Calculated properties

DFT (r2SCAN) run on KYO₂ (R3̄m) finished: net spin moment = 0.00 Bohr magnetons per atom
r²SCAN+U+rVV10 run on Ca₄FeO₅ (R3̄m) finished: formation enthalpy = -2.91 eV per atom
DFT (r2SCAN) run on Ti₂FeNiSb₂ (P4̄m2) finished: calculated VBM–CBM gap = 0.50 eV
DFT (r2SCAN) run on CaNi3Si2 (P6/mmm) finished: ρ_calc = 5.46 g cm⁻³, E_coh = 4.82 eV per atom, total DOS at the Fermi energy = 0.66 per eV per atom
r²SCAN+rVV10 run on Ba₃Al₂P₄ (C2/c) finished: formation enthalpy = -1.18 eV per atom
DFT (PBE) run on Nb₃Ga₂ (P4/mbm) finished: formation enthalpy = -0.36 eV per atom
GW (G0W0 from r²SCAN) run on BaMgF₄ (Cmc2₁) finished: calculated VBM–CBM gap = 11.59 eV; vs lab value: optical gap = 9.5 eV (absorption onset from transmission and excitation spectra)
DFT (r2SCAN) run on Ni3PdTe4 (P-3m1) finished: formation enthalpy = -0.19 eV per atom